crystal; symmetry; system; experiment; theory; remark; result
TiTa4Mo; C2/m, No. 12; -; -; HSE06; -; Debye temperature Θ_D from the average sound velocity 299.6 K
Zr3PtCu2Al3; P-62m, No. 189; -; -; EAM (force field); doubtful: it relaxed to a cell whose proportions differ from the given one's by over 8%; atomic volume 17.2 Å3/atom
lanthanum fluoride selenide; R-3m, No. 166; -; -; SevenNet-0 (machine-learned potential); -; incompressibility 63 GPa
Sr2ZnO2Br2; C2/m; +1% biaxial strain in the (100) plane; -; r2SCAN; -; "maximum first-shell O–neighbour separation r_max 1.789 Å; ε_⊥ (normal to the (100) plane) -0.688 %"
AgInGeSe4; I-4; -; AgInGeSe4 (tetragonal): band gap = 1.58 eV; r2SCAN; -; computed band gap E_g 1.36 eV
Nb5W; C2/m, No. 12; -; -; r2SCAN; -; lowest ω_opt(Γ) (< 0 if imaginary) 111.9 cm⁻¹
mercury selenide; P3_221, No. 154; -2.25% uniaxial strain parallel to [1-100]; unstrained HgSe (F-43m): volume = 28.15 Å³/atom (diffraction); HSE06; -; atomic volume 29.1 Å3/atom
Cd6SeTe5; P-4m2, No. 115; -; -; PBEsol; -; "orientationally averaged effective hole mass (harmonic average) 0.133 m₀; Voigt–Reuss–Hill shear modulus 14.26 GPa; Hill-averaged Young's modulus 38.52 GPa; C11 66.64 GPa; C12 26.01 GPa"